Computed values

## Zn2MoO4 (C2/c), -1.2% uniaxial strain along [010]
DFT (r2SCAN) results
volume: 13.2 Å³/atom

## Ti12AlSi5C6 (P-62m)
DFT (r2SCAN) results
volume: 13.0 Å³/atom

## RbKMg2BiSb (Aem2)
DFT (PBEsol) results
volume: 33.3 Å³/atom

## C7H7NO3S (P-1), at 6 GPa
rVV10 results
volume: 8.1 Å³/atom
measured: C7H7NO3S (P-1) at ambient pressure: volume = 10.10 Å³/atom (120 K, diffraction)

## Ta3MoSe8 (Imm2), -1% uniaxial strain along [100]
rev-vdW-DF2 results
volume: 21.6 Å³/atom

## W3As4 (I4/mmm)
DFT (r2SCAN) results
volume: 16.2 Å³/atom

## Ag4S3 (I41/amd)
PET-OMat-S (machine-learned potential) results
volume: 25.1 Å³/atom

## alpha-WO3 (P4/nmm)
DFT (r2SCAN) results
volume: 14.0 Å³/atom
measured: volume = 13.83 Å³/atom (diffraction)

## Mn5RuFe4 (P4/mmm)
DFT (PBEsol) results
volume: 11.1 Å³/atom

## Ti3Ir2NiGa2Al (Amm2)
DFT (PBEsol) results
volume: 14.4 Å³/atom

## Zr2RuGe2 (P4/mbm)
HSE12 results
volume: 17.2 Å³/atom

## ordered AlP0.2Sb0.8 (I-4)
DFT (r2SCAN) results
volume: 27.4 Å³/atom